We ran r²SCAN+rVV10 on VPt3 (space group Pm-3m) (+1.5% uniaxial strain along [001]) and found that its average volume per atom is 14.8 Å³/atom. In experiments on unstrained VPt3 (Pm-3m), the volume is 14.49 Å³/atom (diffraction).
When CaCuSi3 (space group I4mm, No. 107) is calculated with DFT (PBEsol), the bulk resistivity at room temperature is 13.8 micro-ohm cm.
When ordered Cd0.75Zn0.25Se0.25Te0.75 (space group Cm, No. 8) is calculated with MACE-MPA-0 (machine-learned potential), the average volume per atom is 33.2 Å³/atom.
We ran PET-OMat-S (machine-learned potential) on AgInSiSe4 (space group I-4) and found that its formation enthalpy is -0.43 eV/atom.
We ran DFT (PBEsol) on MgLa2Y (space group P4mm, No. 99) and found that its calculated energy gap is 0.00 eV.
When epsilon-FeSi (space group P213, No. 198) (+1% biaxial strain in the (001) plane) is calculated with HSE06 hybrid DFT, the calculated minimum direct energy gap is 1.517 eV, the ΔE vs. the undeformed cell is 3.294 meV/atom and the average in-plane stress (σxx + σyy)/2 (tensile > 0) is 5.116 GPa. In the lab, unstrained FeSi (P213) shows a smallest direct gap of 0.08 eV (single crystal, 4.2 K, infrared reflectivity and THz spectroscopy).
We ran DFT (PBEsol) on NaBSiS4 (space group I-4, No. 82) (remark: doubtful) and found that its effective mass of electrons is 0.71 m_e.
When Tl2SBr6 (space group Fm-3m, No. 225) is calculated with DFT (PBEsol), the Poisson's ratio νH in the Hill approximation is 0.303, the polycrystalline longitudinal sound velocity is 2.386 km s⁻¹, the transverse sound velocity vt of the polycrystalline aggregate is 1.268 km s⁻¹ and the Debye characteristic temperature from elastic data is 138.3 K.
We ran rVV10 on 2H-NbS2 (space group P63/mmc, No. 194) (remark: without LO-TO splitting) and found that its highest phonon wavenumber at q = 0 (without LO–TO splitting) is 385 cm⁻¹. In experiments on NbS2 (3-layer polytype, R3m), the highest zone-centre phonon is 450 cm⁻¹ (Raman spectroscopy).
When ordered AlP0.5As0.5 (space group P3m1, No. 156) is calculated with HSE06 hybrid DFT, the average volume per atom is 21.7 Å³/atom.
We ran TPSS on Ge2SiC (space group P-4m2, No. 115) (at 3 GPa) and found that its calculated energy gap is 0.00 eV.
When ordered In0.375Ga0.375Al0.25Sb (space group R3m, No. 160) is calculated with PET-OMAD-S (machine-learned potential), the average volume per atom is 30.9 Å³/atom.